[DFT (r2SCAN)] CeZrSb in I4/mmm: heat of formation = -0.9 eV per atom
[DFT (r2SCAN)] Hf3TeS5 in P3m1: theoretical density = 6.10 g/cm3, decomposition energy (negative if stable) = 24 meV per atom, E_coh per atom = 5.66 eV per atom, total density of states (TDOS) at EF = 0.16 per eV per atom
[DFT (r2SCAN)] BaMg2Sb2 in P-3m1: bulk modulus B0 = 40 GPa
[r²SCAN+rVV10] CdFe2S4 in I-4: calculated electronic band gap = 0.9 eV
[DFT (r2SCAN)] CaYTa2N4 in Pnnm: calculated electronic band gap = 0.0 eV
[DFT-PBE] dolomite (calcium magnesium carbonate): net magnetization = 0.0 μB per atom
[DFT (r2SCAN)] AgAsSe2 in P2_1/c: average volume per atom = 25 Å3/atom [observed: AgAsSe2 (R-3m): volume = 22.54 Å³/atom (diffraction)]
[DFT (r2SCAN)] Ba3In2P4 in Pnnm: heat of formation = -1.0 eV per atom
[r²SCAN+U] LiNi2ScO4 in Cmmm: theoretical density = 5.11 g/cm3, decomposition energy (negative if stable) = 36 meV per atom
[DFT (r2SCAN)] Pt6Be2Al7 in R-3: net magnetization = 0.0 μB per atom
[r²SCAN+U] BaYCuFeO5 in P4mm: theoretical density = 6.10 g/cm3, decomposition energy (negative if stable) = -14 meV per atom
[DFT-PBE] lithium borohydride in F-43m: theoretical density = 0.76 g/cm3, decomposition energy (negative if stable) = 68 meV per atom, E_coh per atom = 3.09 eV per atom [observed: LiBH4 (Pnma): density = 660 kg/m³ (298 K)]
[DFT (r2SCAN)] Ca2LaF7 in I4/mmm: net magnetization = 0.0 μB per atom
[DFT-PBE] CaBeSiS4 in I-4: average volume per atom = 21 Å3/atom
[DFT (r2SCAN)] KLi2Sb in Fm-3m: heat of formation = -0.6 eV per atom
[DFT (r2SCAN)] AgTe3 in P2_1/c: theoretical density = 5.89 g/cm3, decomposition energy (negative if stable) = 81 meV per atom, E_coh per atom = 2.37 eV per atom